Simulation summary

As measured, AgAlSe2 (I-42d) has a band gap of 2.55 eV. AgAlSe<sub>2</sub> in Pm, #6 was studied in GGA-PBE, where its calculated E<sub>gap</sub> equals 0.00 eV. Within PET-OMat-S (machine-learned potential), Pt<sub>3</sub>Hg<sub>3</sub>Ga<sub>2</sub> in Pmm2, #25 (remark: doubtful: it relaxed to a cell whose proportions differ from the given one's by over 8%; without LO-TO splitting) is found to have a highest Γ-point phonon frequency of 253 1/cm. Within DFT-LDA, NbCrB<sub>7</sub>C in Pm, #6 (on the lattice of VCrB7C) is found to have a mean density of states in a window of roughly ±0.2 eV centred on E<sub>F</sub> of 0.104 states/eV per atom. Rb<sub>2</sub>Ni<sub>2</sub>V<sub>4</sub>O<sub>13</sub> in C2/m, #12 was studied in PBE+U, where its cell volume per atom equals 12.9 Å³ per atom. Within GGA-PBE, TlAlF<sub>4</sub> in I4/mcm, #140 (+1.5% biaxial strain in the (110) plane, other dimensions held) is found to have an electron effective mass of 0.54 m₀. When SrZrO3 (Pnma) is measured, the bulk modulus is 157 GPa (powder, quoted from McKnight et al. and Knight and Bull). cubic perovskite SrZrO<sub>3</sub> was studied in GGA-PBE, where its bulk elastic modulus equals 154 GPa. Within r2SCAN meta-GGA, Mg4ZnCdO6 in Pm (+1% biaxial strain in the (001) plane) (remark: doubtful) is found to have a hole conductivity effective mass (directional harmonic mean) of 1.675 m₀. Pb<sub>4</sub>SnTe<sub>5</sub> in C2/m, #12 was studied in MACE-MPA-0 (machine-learned potential), where its lowest zone-center optical phonon frequency (negative if imaginary) equals 31.09 1/cm. As measured, GaN (P63mc) has a bulk modulus of 210 GPa (hexagonal, Voigt average of measured single-crystal stiffnesses). GaN was studied in GGA-PBE, where its bulk elastic modulus equals 170 GPa. Tl<sub>4</sub>Ga<sub>4</sub>SSe<sub>7</sub> in P3m1, #156 was studied in r²SCAN+D3(BJ), where its calculated direct gap E<sub>g</sub>,dir equals 0.397 eV. NaBaZrNbO<sub>6</sub> in F-43m, #216 was studied in DFT-LDA, where its cell volume per atom equals 13.3 Å³ per atom. Within DFT-LDA, Ga2TeSe in P-6m2 (-2.4% biaxial strain in the (0001) plane) is found to have a lowest zone-center optical phonon frequency (negative if imaginary) of 10.01 1/cm. Within HSE06@PBE, a sheet of Sn3S4Se2 (+1.5% uniaxial strain in its plane, at right angles to a shortest lattice vector) is found to have a conduction band minimum below the vacuum level of 5.01 eV. GeSi<sub>2</sub>O<sub>6</sub> in C2, #5 was studied in PBE+D3(BJ), where its calculated direct gap E<sub>g</sub>,dir equals 4.756 eV. In experiments on W0.75Mo0.25S2 (alloy, P63/mmc), the band gap is 2.27 eV (1 layer, 300 K, scanning tunnelling spectroscopy). ordered W<sub>0.75</sub>Mo<sub>0.25</sub>S<sub>2</sub> in Pmm2, #25 (-1.5% biaxial strain in the (010) plane, other dimensions held) was studied in HSE06@PBE, where its calculated direct gap E<sub>g</sub>,dir equals 1.834 eV. Pd<sub>3</sub>Bi<sub>2</sub>Te<sub>2</sub> in R-3m, #166 was studied in LAK, where its mean density of states in a window of roughly ±0.2 eV centred on E<sub>F</sub> equals 0.347 states/eV per atom. Within r2SCAN meta-GGA, O$_{6}$RuSnSr$_{2}$ in P4/mmm, no. 123 (remark: doubtful) is found to have a maximum site-projected spin moment of 1.456 Bohr magnetons. As measured, SiC (α, P63mc) has a density of 3.2 g/cm³ (ceramic, sintered). SiC in P63/mmc was studied in r2SCAN meta-GGA, where its mass per unit volume equals 4.008 g cm⁻³, its average distance from each atom to its closest neighbor equals 2.025 Å, its unit-cell parameter a equals 2.856 Å, its c-axis lattice parameter equals 4.702 Å and its shortest Si–X distance (X any atom) equals 2.025 Å. Within r2SCAN meta-GGA, TiRuO4 in P21/c is found to have a net spin moment of 0.33 μ_B/atom. cubic Cs<sub>2</sub>SnBr<sub>6</sub> was studied in GGA-PBEsol, where its G<sub>Hill</sub> equals 6.14 GPa, its Hill-averaged Young's modulus equals 15.54 GPa, its single-crystal elastic constant C11 equals 16.89 GPa, its single-crystal elastic constant C12 equals 8.15 GPa and its single-crystal elastic constant C44 equals 7.71 GPa. Within GGA-PBE, TiVSi<sub>4</sub> in Amm2, #38 (+1.5% uniaxial strain along [001]) is found to have a distance from Si to its farthest first-shell neighbor of 3.075 Å and an average strain perpendicular to the loading direction of -0.297 %. Within SCAN, Sr2TiMnO6 in P4/mmm (-0.8% biaxial strain in the (001) plane) (remark: not the ground state) is found to have a net spin moment of 0.30 μ_B/atom. Within vdW-DF-cx, Fe<sub>2</sub>CoNi in Fm-3m, #225 (at 3 GPa) is found to have a calculated E<sub>gap</sub> of 0.00 eV. ordered Cs<sub>0.5</sub>Li<sub>1.5</sub>S in P-3m1, #164 (-2% biaxial strain in the (0001) plane) was studied in DFT-LDA, where its calculated direct gap E<sub>g</sub>,dir equals 2.700 eV.